Computed values

tetragonal ordered Ga0.25Al0.75N (I-42m), ε_biax = -3% in the (100) plane by DFT (PBEsol) -> calculated band gap 3.1 eV; vs experiment: Ga0.25Al0.75N (alloy, wurtzite, P63mc): band gap = 5.25 eV (film, 300 K, deep-UV photoluminescence)
delta′-niobium(III) nitride (P63/mmc) by DFT (PBEsol) -> density of states within about 0.2 eV of the Fermi level 0.200 states/eV per atom, mean Fermi velocity 4.770 10⁵ m/s, Drude plasma energy (mean over directions) 3.474 eV, Drude plasma energy (in the basal plane) 3.245 eV, Drude plasma energy (along c) 3.892 eV, resistivity times mean free path, ρλ (mean over directions) 20.70 10⁻¹⁶ Ω m²; vs experiment: NbN (Fm-3m): plasma energy = 9.15 eV (film, Drude-Lorentz fit to a published dielectric function), plasma energy = 7.17 eV (film, 295 K, Drude-Lorentz fit to published optical spectra)
cubic caesium hexachloroplumbate(IV) (Fm-3m), ε_biax = -2.4% in the (001) plane by DFT (PBEsol) -> density 4.135 g/cm³, mean distance to the nearest neighbour 2.771 Å, shortest distance from Cs to its first shell of neighbours 3.597 Å, longest distance from Cs to its first shell of neighbours 3.682 Å, strain normal to the (001) plane 2.238 %
tetragonal Ga2AlSb3 (I-4m2) by DFT (PBEsol) (remark: without LO-TO splitting) -> highest zone-center phonon frequency 328 cm-1
tetragonal RuCu2 (I4/mmm) by DFT-LDA -> calculated band gap 0.0 eV
hexagonal trilithium phosphide (P63/mmc) by DFT (PBEsol) (remark: without LO-TO splitting) -> highest zone-center phonon frequency 492 cm-1
tetragonal B2NAs (P-4m2), +3% [110] uniaxial strain by DFT (PBEsol) -> energy relative to the unstrained cell 8.664 meV/atom, uniaxial stress, positive in tension 10.08 GPa
tetragonal Zr2Ni (I4/mcm), +2.4% [100] uniaxial strain, lateral dimensions fixed by DFT (PBEsol) -> density of states within about 0.2 eV of the Fermi level 1.069 states/eV per atom, Drude plasma energy (mean over directions) 3.249 eV, resistivity times mean free path, ρλ (mean over directions) 12.56 10⁻¹⁶ Ω m², energy relative to the unstrained cell 5.613 meV/atom, uniaxial stress, positive in tension 3.993 GPa
beta-elemental tin, under 1 GPa by GFN1-xTB (tight binding) (remark: without LO-TO splitting) -> highest zone-center phonon frequency 211 cm-1; vs experiment: Sn (β-Sn, I41/amd): highest zone-centre phonon = 126.6 cm⁻¹ (Γ5 mode, zero-pressure value of fit to pressure data, Raman spectroscopy)
TiTaC2 (R-3m) by r2SCAN meta-GGA -> calculated band gap 0.0 eV
Ga2AlAs2Sb (I-4m2) by rSCAN -> hole mass (harmonic mean over directions) 0.127 m_e
CuAu-ordered GaAlN2 (P-4m2), +2.4% biaxial strain in the (001) plane, other dimensions held by DFT (PBEsol) -> mean electron effective mass 0.23 m_e
gamma-molybdenum monocarbide by WC -> volume 10 Å³/atom
NiAs-type scandium monotelluride by r2SCAN meta-GGA -> density of states within about 0.2 eV of the Fermi level 0.745 states/eV per atom, mean Fermi velocity 3.017 10⁵ m/s, shear modulus (Hill average) 37.56 GPa, Young's modulus (Hill average) 94.99 GPa, elastic constant C11 97.58 GPa, elastic constant C12 35.24 GPa
RhIrAgCu (P3m1) by DFT (PBEsol) -> phonon-limited resistivity at 300 K 12 μΩ cm
nickeline (nickel monoarsenide), under 2 GPa by DFT-LDA -> density of states within about 0.2 eV of the Fermi level 0.547 states/eV per atom, mean Fermi velocity 5.868 10⁵ m/s